DFT results

Formula & Space group & Theory & Mean atomic volume [Å^3/atom] & experiment \\
\hline
C15H10ClNO4S & P-1 & r2SCAN+rVV10 & 10 & - \\
Li3Pa2TiSe6 & C2/m & DFT (r2SCAN) & 22 & - \\
CuCoS$_{4}$ & P2/m & DFT (r2SCAN) & 15 & - \\
BaCuAuGe$_{2}$ & I$\bar{4}$m2 & DFT (r2SCAN) & 22 & - \\
La$_{3}$Al$_{3}$Sn$_{2}$ & Cmcm & DFT (r2SCAN) & 28 & - \\
Hf$_{2}$Nb$_{3}$Ga$_{4}$ & P2$_{1}$/c & DFT (r2SCAN) & 18 & - \\
Sr2HfS4 & P21/m & r2SCAN+rVV10 & 27 & - \\
K$_{4}$CaZn$_{3}$F$_{12}$ & Im$\bar{3}$m & DFT (r2SCAN) & 14 & - \\
TiPdGe & Pnma & DFT (r2SCAN) & 15 & TiPdGe (P-62m): volume = 15.52 Å³/atom (293 K, diffraction) \\
AgInTiTe3 & P21/m & r2SCAN+rVV10 & 27 & - \\
NaSnSbBr6 & P42nm & r2SCAN+rVV10 & 33 & - \\
LiPbInCl$_{6}$ & P$\bar{3}$1c & r2SCAN+rVV10 & 25 & - \\
ReOs$_{3}$ & P6$_{3}$/mmc & DFT (r2SCAN) & 14 & - \\
KCuVBr$_{5}$ & C2/c & r2SCAN+U+rVV10 & 28 & - \\
Fe3Ni & Fm-3m & DFT (r2SCAN) & 12 & - \\
Pt$_{3}$Sn$_{2}$Ge$_{2}$ & C2/m & DFT (r2SCAN) & 20 & - \\
CuGaSn & R$\bar{3}$m & DFT (r2SCAN) & 19 & - \\
TlBaTaS$_{4}$ & P2$_{1}$/m & r2SCAN+rVV10 & 30 & - \\
RbTlFeBr$_{4}$ & P2$_{1}$ & r2SCAN+U+rVV10 & 34 & - \\
Ba$_{2}$LaCu$_{3}$O$_{7}$ & P4mm & DFT (r2SCAN) & 14 & - \\
BaAg$_{2}$OsBr$_{8}$ & P$\bar{1}$ & r2SCAN+rVV10 & 29 & - \\
AgCu$_{2}$F$_{4}$ & C2/c & r2SCAN+U & 12 & - \\
ZrTi$_{2}$Pd$_{4}$P$_{4}$ & Pm & DFT (r2SCAN) & 16 & - \\
MgRh$_{2}$RuO$_{6}$ & R3 & DFT (r2SCAN) & 10 & - \\
C$_{13}$H$_{9}$NO$_{4}$ & P$\bar{1}$ & r2SCAN+rVV10 & 9 & - \\
Li$_{4}$MnTiW$_{2}$O$_{12}$ & P1 & r2SCAN+U & 10 & - \\
BaLuSi$_{4}$N$_{7}$ & P6$_{3}$mc & DFT (r2SCAN) & 12 & - \\
EuMoO$_{4}$Br & P$\bar{1}$ & DFT (r2SCAN) & 19 & - \\
La$_{6}$Mg$_{23}$Se & Fm$\bar{3}$m & DFT (r2SCAN) & 26 & - \\
Mg2NiRuAs2 & Ibam & DFT (r2SCAN) & 16 & - \\
VCrB4 & I-4m2 & DFT (r2SCAN) & 8 & - \\
SrScPuO6 & P-31c & DFT (r2SCAN) & 15 & - \\